Simulation summary

According to DFT (PBE), CdI2-type SiS2 (P-3m1) (remark: doubtful: it includes the strain energy of another functional's geometry) has a formation energy per atom of -0.54 eV/atom. Experiment gives SiS2 (Ibam) a formation enthalpy of -250.6 kJ/mol (298 K).
According to AM05, ZnSe has a formation energy per atom of -0.59 eV/atom. In experiments on ZnSe (F-43m), the formation enthalpy is -163 kJ/mol, or -0.8447 eV/atom (298 K).
According to DFT (r2SCAN), Sn2SiGe3 (P3m1) has a formation energy per atom of 0.09 eV/atom.
According to PW91, TiZrO4 (Cmmm) has a formation energy per atom of -3.38 eV/atom. In experiments on TiZrO4 (alloy, Pbcn), the formation enthalpy is -2024 kJ/mol (298 K, oxide-melt solution calorimetry).
According to DFT (PBE), Sr3P4 (Fdd2) has a formation energy per atom of -1.07 eV/atom.
At the DFT (PBE) level, NaLiBa2Sb2 (P-62m) shows a formation energy per atom of -0.88 eV/atom.
At the DFT (r2SCAN) level, defect chalcopyrite CdGa2Se4 (I-4) shows a formation energy per atom of -0.75 eV/atom.
At the DFT (r2SCAN) level, ScAl3O6 (Cm) shows a formation energy per atom of -3.37 eV/atom.